Formula  Symmetry  Case  Theory  Remark  Result  observed
Sn4SSeTe2  Pm  -  DFT-r2SCAN  -  formation energy -0.3 eV per atom  -
rhombohedral InAlS3  R3c, No. 161  under biaxial strain of -2% in the (0001) plane  SevenNet-0 (machine-learned potential)  -  volume 19 Å³ per atom  -
orthorhombic HfPtS2Se2  Imm2, No. 44  -  DFT-PBEsol  doubtful: the gap is so narrow that the bands may be inverted  mean electron effective mass 0.38 electron masses  -
rhombohedral Li4PCl  R-3m, No. 166  under biaxial strain of -4.5% in the (0001) plane  PBE+D3(BJ)  doubtful  mean electronic relative permittivity 4.817; long-wavelength refractive index (mean over directions) 2.195  -
trigonal CoCuAl  P3m1, No. 156  -  PET-OMat-S (machine-learned potential)  -  elastic constant C44 54.45 GPa; Poisson's ratio (Hill average) 0.324; longitudinal speed of sound in a polycrystal 5.508 km/s; transverse speed of sound in a polycrystal 2.809 km/s; elastic Debye temperature 404.9 K  -
trigonal InGa3S4  P3m1, No. 156  -  PBE0  -  calculated smallest direct gap 2.861 eV  -
CuHfN2  P3m1  -4.5% uniaxial strain along [0001]  rSCAN  -  density of states within about 0.2 eV of the Fermi level 0.804 states/eV per atom; mean Fermi velocity 2.716 10⁵ m/s  -
tetragonal Ga2PSb  P-4m2, No. 115  -  DFT (LDA)  -  shear modulus (Hill average) 42.06 GPa; Young's modulus (Hill average) 104.9 GPa; elastic constant C11 133.0 GPa; elastic constant C12 25.31 GPa; elastic constant C13 48.54 GPa; elastic constant C33 111.4 GPa  -
tetragonal MgCdTe2  I-42d, No. 122  -  DFT-PBEsol  -  elastic constant C33 49.41 GPa; elastic constant C44 17.74 GPa  -
rhombohedral InGa2P3  R3, No. 146  P = 3 GPa  DFT-PBE  -  hole mass (harmonic mean over directions) 0.232 m_e  -
orthorhombic LiBiMnO4  Imma, No. 74  -  DFT-r2SCAN  -  largest spin moment on one atom 3.710 μB  -
cuprite (Cu2O)  -  -  revPBE  -  calculated band gap 0.5 eV  band gap = 2.0 eV (bulk)
trigonal NbMoSe3Te  P3m1, No. 156  under biaxial strain of +1.6% in the (0001) plane  PBE+D3(BJ)  -  lattice constant a 3.447 Å; lattice constant c 12.85 Å; density 6.948 g/cm³; mean distance to the nearest neighbour 2.606 Å; shortest distance from Te to its first shell of neighbours 2.784 Å; longest distance from Te to its first shell of neighbours 2.784 Å  -
Hg2Zn2S3Se  Pm  -  DFT-PBE  -  volume 24 Å³ per atom  -
tetragonal CsAgF2  P4/mmm, No. 123  -  DFT-PBEsol  -  formation energy -1.5 eV per atom  -
tetragonal MgO  P42/mnm, No. 136  under uniaxial strain of +1% in the [001] direction  rigid-ion Morse (force field)  -  volume 13 Å³ per atom  unstrained MgO (Fm-3m): volume = 9.33 Å³/atom (diffraction)
HfZrTa2O8  Pm  -  SevenNet-0 (machine-learned potential)  -  bulk modulus 117 GPa  -
monoclinic TaNb2P3  Cm, No. 8  under uniaxial strain of -1.5% in the [010] direction  DFT-PBEsol  -  lattice constant a 11.82 Å; lattice constant b 3.266 Å; lattice constant c 9.994 Å; density 8.245 g/cm³; mean distance to the nearest neighbour 2.511 Å; shortest distance from Nb to its first shell of neighbours 2.507 Å  -
hexagonal Mo3InSe3  P63/m, No. 176  under uniaxial strain of +3% in the [11-20] direction  DFT-PBE  -  lattice constant c 4.511 Å; density 6.508 g/cm³; mean distance to the nearest neighbour 2.740 Å; shortest distance from Se to its first shell of neighbours 2.623 Å; longest distance from Se to its first shell of neighbours 2.712 Å; mean transverse strain -0.849 %  unstrained Mo3InSe3 (Tl2Mo6Se6 type, P63/m): a = 8.835, c = 4.492 Å (single crystal, X-ray diffraction)
PdTe  R-3m  -  rev-vdW-DF2  -  density 8.535 g/cm³; mean distance to the nearest neighbour 2.628 Å; lattice constant a 4.019 Å; lattice constant c 19.53 Å; mean distance from the Pd site to its 6 nearest neighbours 2.664 Å  PdTe (kotulskite, nickeline type, P63/mmc): density = 9.18 g/cm³
CdHg3S2Se2  P3m1  -  DFT-PBEsol  -  volume 27 Å³ per atom  -
epsilon-Cu3Sn  Pmmn, No. 59  -  PBE+D3(BJ)  -  density of states within about 0.2 eV of the Fermi level 0.266 states/eV per atom  -
beta-CdP2  -  -  PET-MAD-S 1.6 (machine-learned potential)  -  volume 23 Å³ per atom  volume = 23.04 Å³/atom (diffraction)
tetragonal Mn2SiO4  I-42m, No. 121  -  DFT (LDA)  not the ground state  density 3.693 g/cm³; mean distance to the nearest neighbour 1.745 Å; lattice constant a 4.911 Å; lattice constant c 7.531 Å; mean distance from the Mn site to its 4 nearest neighbours 2.018 Å  Mn2SiO4 (olivine, Pnma): density = 4.1545 g/cm³ (298 K, X-ray diffraction)